La<sub>3</sub>Ru(001) (No. 62) by r²SCAN -> surface energy σ 0.81 J/m^2
MgSnN<sub>2</sub> (No. 33) by r²SCAN -> bulk elastic modulus 133 GPa
CsYCdTe3 (Cmcm) by HSE -> calculated smallest direct gap 2.33 eV, calculated fundamental gap including spin–orbit effects 2.04 eV
Ag<sub>4</sub>SnSe<sub>5</sub>(110) (No. 14) by r2SCAN+rVV10 (remark: perhaps lowered by a distortion) -> surface energy σ 0.34 J/m^2
Tl2O3 (Ia-3), no spin by r²SCAN -> ΔE<sub>f</sub> -0.78 eV per atom [measured: Tl2O3 (Ia-3): formation enthalpy = -390 kJ/mol (298 K, Kubaschewski thermochemical tables)]
CrTa<sub>2</sub>S<sub>6</sub> (No. 12) by r2SCAN+rVV10 -> energy barrier for interlayer sliding 2.38 meV/Å^2, energy barrier for interlayer sliding at the more resistant gap if two exist 2.38 meV/Å^2
Ti3Mn2Rh (P4/mmm), (102) surface by r²SCAN -> electron work function 4.05 eV
Cd<sub>2</sub>P<sub>2</sub>O<sub>7</sub> (No. 2) by r2SCAN+rVV10, averaged at 300 K -> ⟨m<sub>h</sub>*⟩ 3.03 m_0
2H-AgInO2 (P63/mmc) by evGW0 -> calculated band gap 1.99 eV [measured: AgInO2 (3-layer polytype, R-3m): band gap = 2.05 eV (powder, diffuse reflectance)]
Al4GeO8 (C2/m), interstitial Ag by r2SCAN, against HSE06's band edges -> donor ionization energy ΔE<sub>D</sub> from the conduction band edge 0.57 eV, acceptor level above the VBM 5.38 eV, deepest defect level measured from the nearest band edge 0.93 eV
Ba<sub>2</sub>AuZn<sub>3</sub> (No. 69), neutral zinc vacancy, Zn-rich growth conditions by r²SCAN -> formation energy E<sub>f</sub> 0.53 eV
Zn<sub>3</sub>O(SO<sub>4</sub>)<sub>2</sub>(310) (No. 15) by r2SCAN+rVV10 -> surface energy σ 0.66 J/m^2